First-principles data

- rhombohedral CsF6Os (space group R-3m, rhombohedral), +2.4% shear, axes [1-100] and [11-20]: MACE-MPA-0 (machine-learned potential) (remark: without LO-TO splitting) maximum zone-center phonon frequency (no LO-TO splitting) 637 cm-1
- Cd2Sb2O7 (space group C2/m): r2SCAN meta-GGA (remark: without LO-TO splitting) maximum zone-center phonon frequency (no LO-TO splitting) 856 cm-1
- half-Heusler LuPtBi (space group F-43m): r2SCAN meta-GGA (remark: without LO-TO splitting) maximum zone-center phonon frequency (no LO-TO splitting) 126 cm-1
- HgTe (space group P42/mnm), +1.5% biaxial strain in the (001) plane, other dimensions held: r2SCAN meta-GGA (remark: without LO-TO splitting) maximum zone-center phonon frequency (no LO-TO splitting) 129 cm-1 [observed: HgTe (zinc blende, F-43m): highest zone-centre phonon = 116 cm⁻¹ (film, 1.5 K, resonant Raman scattering)]
- Fe2Co3Ge (space group P-3m1), -2% uniaxial strain along [0001]: MACE-MPA-0 (machine-learned potential) (remark: without LO-TO splitting) maximum zone-center phonon frequency (no LO-TO splitting) 274 cm-1
- rhombohedral CdO6Sn2Zn (space group R3, rhombohedral), using the CoZnSn2O6 cell parameters: MACE-MPA-0 (machine-learned potential) (remark: without LO-TO splitting) maximum zone-center phonon frequency (no LO-TO splitting) 638 cm-1
- tetragonal C2CrMoTiV (space group P4mm, tetragonal): HSE06 hybrid DFT (remark: without LO-TO splitting) maximum zone-center phonon frequency (no LO-TO splitting) 740 cm-1
- monoclinic ordered Hg0.5Cd0.5Te (space group Cm, monoclinic): PET-OMat-S+D3(BJ) (machine-learned potential) (remark: without LO-TO splitting) maximum zone-center phonon frequency (no LO-TO splitting) 149 cm-1
- tetragonal Al3Au5 (space group P4/mmm, tetragonal): DFT (PBEsol) (remark: without LO-TO splitting) maximum zone-center phonon frequency (no LO-TO splitting) 296 cm-1
- orthorhombic GeNi, (001) in-plane biaxial strain of -3%: r2SCAN meta-GGA (remark: without LO-TO splitting) maximum zone-center phonon frequency (no LO-TO splitting) 298 cm-1
- orthorhombic Al4IrNi2Rh (space group Pmm2, orthorhombic): MACE-MPA-0 (machine-learned potential) (remark: without LO-TO splitting) maximum zone-center phonon frequency (no LO-TO splitting) 343 cm-1
- hexagonal La2O (space group P6_3mc, hexagonal): r2SCAN meta-GGA (remark: without LO-TO splitting) maximum zone-center phonon frequency (no LO-TO splitting) 237 cm-1